Q: What does DFT-r2SCAN give for Ni15SbZn4 (P4/mmm, tetragonal)?
A: The D_calc is 9.26 g cm⁻³, the energy relative to competing phases is 23 meV atom⁻¹, the cohesive energy per atom is 4.02 eV atom⁻¹ and the density of states at the Fermi level is 0.59 per eV per atom.

Q: What does DFT-r2SCAN give for Zn2SnO4 (zinc orthostannate) (P4122, tetragonal)?
A: The D_calc is 6.42 g cm⁻³, the energy relative to competing phases is 8 meV atom⁻¹ and the cohesive energy per atom is 4.24 eV atom⁻¹.
Measurements on Zn2SnO4 (spinel, Fd-3m) find a density of 6.393 g/cm³ (X-ray density).

Task: estimate the r²SCAN+rVV10 result for the (10-12) surface of Hg4SeS3 (P3221) (remark: perhaps lowered by a distortion).
Answer: specific surface energy 0.56 J/m2

Q: What does DFT-r2SCAN give for hexagonal Mn5Si3 (P63/mcm, hexagonal)?
A: The D_calc is 5.90 g cm⁻³, the energy relative to competing phases is -61 meV atom⁻¹, the cohesive energy per atom is 4.14 eV atom⁻¹ and the density of states at the Fermi level is 0.35 per eV per atom.
When it is measured, the density is 6.024 g/cm³ (Mn5Si3 type).

Task: estimate the r²SCAN+rVV10 result for the (100) surface of Bi2OS2 (C2/m, monoclinic).
Answer: specific surface energy 0.25 J/m2

Q: What does DFT-r2SCAN give for HfNbPt6 (P63/mmc, hexagonal)?
A: The RMS Fermi velocity vF,rms is 2.94 10⁵ m/s, the ħω_p,a is 2.82 eV, the plasma energy along the b direction is 2.82 eV and the intraband plasma frequency for c-axis polarisation is 1.88 eV.

Q: What does DFT-HSE06 give for CuIn5Te8 (C2, monoclinic)?
A: The calculated direct gap Eg^dir is 0.97 eV.
Experiment gives CuIn5Te8 (alloy, I-42m) a band gap of 0.94 eV (UV-vis absorption).

Q: What does r²SCAN+rVV10 give for the (110) surface of InSn3Te4 (P4/mmm, tetragonal)?
A: The work function Φ is 4.30 eV.